compound  space group  system  theory  remark  result  expt.
VMo₂C₃  P-6m2, #187  -  PBEsol  -  calculated electronic band gap 0.0 eV  -
CuS  Fm-3m, #225  -  PBEsol  -  ρ_calc 5.741 g/cm3; average nearest-neighbor distance ⟨dNN⟩ 2.400 Å; cell parameter a 4.800 Å; d_min(Cu–any atom) 2.400 Å  CuS (covellite, P63/mmc): density 4.681 g/cm³
KTaO₃  Pm-3m, #221  +3% uniaxial strain along [110], other dimensions held  PBEsol  -  calculated smallest direct gap 2.535 eV  unstrained KTaO3 (Pm-3m): smallest direct gap 4.35 eV (single crystal, spectroscopic ellipsometry)
Hf₃Co₃Ge₂Si  P-6, #174  -  PBE  doubtful: it includes the strain energy of another functional's geometry  formation energy -0.6 eV atom⁻¹  -
A15 Mo₃Ge  -  -  r2SCAN  -  average volume per atom 15 Å³/atom  -
Ti₃W₂VN₆  Amm2, #38  -  TPSS  -  DOS near EF (about ±0.4 eV) 0.399 states/eV per atom  -
Mo₄SSeTe₆  Pm, #6  +1% uniaxial strain along [010], other dimensions held  r2SCAN+D3(BJ)  -  calculated smallest direct gap 0.679 eV  -
W₃Ru  P2/m, #10  -  PET-OMAD-S (machine-learned potential)  -  formation energy 0.1 eV atom⁻¹  -